{"formula": "Mn3Fe9Co4", "sg": "Pmmm", "xc": "PBE", "unit-cell parameter a [angstrom]": 5.666, "unit-cell parameter b [angstrom]": 5.669, "unit cell dimension c [angstrom]": 5.679, "ρ [g/cm³]": 8.221, "mean distance to the closest neighbouring atom [angstrom]": 2.453, "smallest first-neighbour distance of cobalt [angstrom]": 2.455}
{"formula": "cesium potassium manganese fluoride CsKMnF6", "sg": "Cmcm, orthorhombic", "xc": "PBE+U", "calculated k-mesh bandgap (can be wider than the actual bandgap, values under 0.1 eV given as 0) [eV]": 3.19}
{"formula": "Cs3LuCl3Br3", "sg": "R3m", "xc": "PBEsol", "unit-cell parameter a [angstrom]": 8.262, "unit cell dimension c [angstrom]": 21.09, "ρ [g/cm³]": 3.675, "mean distance to the closest neighbouring atom [angstrom]": 2.879, "smallest first-neighbour distance of bromine [angstrom]": 2.726, "d_max from Br to its first coordination shell [angstrom]": 2.726}
{"formula": "β-SrSi2", "sg": "I41/amd", "case": "-1.5% biaxial strain in the (110) plane", "xc": "PBE", "electronic DOS in a window of about ±0.2 eV centered on the Fermi energy [states/eV per atom]": 0.302, "total energy per atom referenced to zero strain [meV atom⁻¹]": 4.623, "half-trace of the in-plane stress tensor (compression negative) [GPa]": -2.200}
{"formula": "Ga3Te2Se", "case": "sheet, +4.5% biaxial strain in its plane", "xc": "RPBE", "remark": "doubtful", "ionization energy [eV]": 5.19}
{"formula": "ordered In0.75Ga0.25Se0.75S0.25", "case": "two-dimensional (2D) nanosheet, +0.75% biaxial strain in its plane", "xc": "PBEsol", "me* [m_e]": 0.18}
{"formula": "wurtzite gallium phosphide", "case": "-2% biaxial strain in the (10-10) plane", "lab value": "unstrained GaP (zinc blende, F-43m): highest zone-centre phonon 367 cm⁻¹ (Raman spectroscopy)", "xc": "PBEsol", "remark": "without LO-TO splitting", "maximum zone-center phonon frequency (no LO-TO splitting) [cm⁻¹]": 385}
{"formula": "ordered Hg0.5Zn0.5Te", "sg": "R3m, rhombohedral", "case": "+2% biaxial strain in the (0001) plane", "xc": "rev-vdW-DF2", "wavenumber of the lowest-lying optical phonon at the Brillouin zone centre (negative if imaginary) [cm⁻¹]": 28.38}
{"formula": "RbNaHI", "sg": "P4mm", "xc": "SevenNet-0 (machine-learned potential)", "V/N [Å³ per atom]": 35.4}
{"formula": "Fe-Co-Ni compound FeCoNi2", "sg": "P-3m1, trigonal", "xc": "PBE", "calculated Eg [eV]": 0.00}
{"formula": "delta-tungsten mononitride", "sg": "P-6m2, hexagonal", "lab value": "formation enthalpy -24.5 kJ/mol (δ, WC-type, 298 K)", "xc": "PBE", "formation energy per atom [eV atom⁻¹]": -0.09}
{"formula": "Cu-Al compound CuAl3", "sg": "P4/mmm, tetragonal", "xc": "MACE-MPA-0 (machine-learned potential)", "wavenumber of the lowest-lying optical phonon at the Brillouin zone centre (negative if imaginary) [cm⁻¹]": 86.41}
{"formula": "Al2GaNP2", "sg": "P3m1, trigonal", "xc": "PBEsol", "C44 [GPa]": 47.33, "Poisson's ratio νH in the Hill approximation": 0.288, "empirical-model Hv [GPa]": 7.689, "longitudinal sound speed in the polycrystalline material [km s⁻¹]": 7.199, "polycrystalline shear wave velocity [km s⁻¹]": 3.927, "elastic-constant Debye temperature TD [K]": 509.8}
{"formula": "La2NiS6Si", "sg": "P4/mmm, tetragonal", "xc": "PBE", "remark": "doubtful: it includes the strain energy of another functional's geometry", "formation energy per atom [eV atom⁻¹]": -1.09}
{"formula": "Mg2Sn2As3", "sg": "R3m", "case": "-3% biaxial strain in the (10-10) plane", "xc": "PBE", "strain perpendicular to the (10-10) plane [%]": 2.276}
{"formula": "C3N5Nb6Zr2", "sg": "P3m1, trigonal", "case": "-3% biaxial strain in the (0001) plane", "xc": "PBE", "unit-cell parameter a [angstrom]": 2.980, "unit cell dimension c [angstrom]": 23.33, "ρ [g/cm³]": 7.829, "mean distance to the closest neighbouring atom [angstrom]": 2.239, "smallest first-neighbour distance of niobium [angstrom]": 2.209, "d_max from Nb to its first coordination shell [angstrom]": 2.277}
{"formula": "ordered Cd0.5Zn0.5Se0.5Te0.5", "sg": "R3m, rhombohedral", "case": "+1.6% biaxial strain in the (0001) plane", "xc": "PBE", "total energy per atom referenced to zero strain [meV atom⁻¹]": 3.776, "half-trace of the in-plane stress tensor (compression negative) [GPa]": 1.330}
{"formula": "rock salt indium monoselenide", "lab value": "InSe (R3m): formation enthalpy -118 kJ/mol (at 298 K)", "xc": "PBE", "formation energy per atom [eV atom⁻¹]": -0.46}
{"formula": "chromium niobium sulfide CrNbS4", "sg": "P-6m2, hexagonal", "case": "at 8 GPa", "xc": "rVV10", "remark": "doubtful", "relative volume variation [%]": -10.82}
{"formula": "ordered ZnS0.25Se0.5Te0.25", "sg": "Pmm2, orthorhombic", "xc": "PW91", "formation energy per atom [eV atom⁻¹]": -0.58}
{"formula": "ordered Mg0.25Cd0.25Zn0.5O", "sg": "Amm2, orthorhombic", "xc": "PBE", "remark": "doubtful: it includes the strain energy of another functional's geometry", "formation energy per atom [eV atom⁻¹]": -1.59}
{"formula": "ordered BaZr0.5Ti0.5O3", "sg": "P4/mmm, tetragonal", "xc": "r2SCAN+rVV10", "remark": "doubtful: it includes the strain energy of another functional's geometry", "formation energy per atom [eV atom⁻¹]": -3.56}
{"formula": "Nb-Ru-Ir-Co compound NbRuIrCo", "sg": "Pmmm, orthorhombic", "xc": "RPBE", "calculated Eg [eV]": 0.00}
{"formula": "manganese disulfide", "sg": "Pa-3, cubic", "xc": "MACE-MPA-0 (machine-learned potential)", "V/N [Å³ per atom]": 13.7}